Simulation summary

orthorhombic FeCoNi₃ intermetallic [Cmcm, no. 63]
functional: r2SCAN
largest local moment: 3.07 Bohr magnetons
magnetization: 1.49 T
abs((N_↑ − N_↓)/(N_↑ + N_↓)) at EF: 56 %
energy gain of the FM state over the most stable alternative spin configuration: 38 meV per magnetic atom

orthorhombic iridium mercury boride Ir₂Hg₂B (0 2 1) [Cmcm, no. 63]
functional: r2SCAN
surface energy γ: 0.50 J m⁻²

monoclinic lithium ruthenate [C2/m, no. 12]
functional: r2SCAN
remark: the magnetic order is undecided
largest local moment: 0.58 Bohr magnetons
magnetization: 0.00 T
abs((N_↑ − N_↓)/(N_↑ + N_↓)) at EF: 0.00 %
energy gain of the FM state over the most stable alternative spin configuration: -1 meV per magnetic atom

monoclinic dibromodichlorosilane (1 1 0) [P2₁/c, no. 14]
functional: r2SCAN+rVV10
surface energy γ: 0.09 J m⁻²

orthorhombic dititanium nitride [Cmcm, no. 63]
functional: r2SCAN
largest local moment: 0.20 Bohr magnetons
magnetization: 0.00 T
abs((N_↑ − N_↓)/(N_↑ + N_↓)) at EF: 0.00 %
energy gain of the FM state over the most stable alternative spin configuration: -7 meV per magnetic atom

TaFe2B2 [I4/mmm], (112) surface
functional: r2SCAN
remark: on (112), with the saddle 0.27 eV below the gas
r2SCAN E_act for surface dissociation of H₂ (gas-phase initial state): 0 eV

tetragonal Ag₂ZnSiTe₄ [I4̄, no. 82]
functional: r2SCAN
cell volume per atom: 29.9 Å³ per atom

Sb2F7 [P21/m]
functional: evGW0 from r2SCAN
evGW0 direct band gap: 7.83 eV

ZrTa2C [Cmmm]
functional: r2SCAN+rVV10
E_form: -0.49 eV atom⁻¹

triclinic gadolinium molybdenum oxide Gd₂Mo₄O₁₅ [P1̄, no. 2]
functional: HSE06
calculated Eg^dir: 3.84 eV

La2I2Br [R-3m]
functional: r2SCAN+rVV10
exfoliation energy normalised by in-plane area: 13.57 meV/Å^2

rhombohedral tin sesquioxide [R3̄, no. 148], hydrogen interstitial
functional: the study of a defect in DD-RSH-CAM (with r2SCAN+rVV10's lattice and size correction)
donor ionisation energy EC − ED calculated with DD-RSH-CAM: 1.48 eV
defect acceptor level above the VBM (DD-RSH-CAM): 2.49 eV
deepest defect level from the nearest band edge (DD-RSH-CAM): 1.48 eV
DD-RSH-CAM defect formation energy of the +1 hydrogen interstitial at the valence band edge (relative to gaseous H₂): -0.62 eV

tetragonal Pt₂MnAl intermetallic [I4/mmm, no. 139], (2 1 3) surface
functional: r2SCAN
workfunction: 4.51 eV

tetragonal manganese gallium silicide Mn₅Ga₂Si (1 0 0) [I4/mmm, no. 139]
functional: r2SCAN
surface energy γ: 1.55 J m⁻²

rhombohedral cesium lead chloride Cs₄PbCl₆ [R3̄c, no. 167]
functional: HSE06
calculated Eg^dir: 5.20 eV
calculated Eg (with SOC): 4.47 eV
experiment: optical gap = 4.37 eV (optical absorption), optical gap = 4.32 eV (polycrystal, optical absorption)

orthorhombic ordered Cd₀.₂Zn₀.₈Te₀.₈Se₀.₂ [Imm2, no. 44]
functional: r2SCAN+rVV10
cell volume per atom: 28.1 Å³ per atom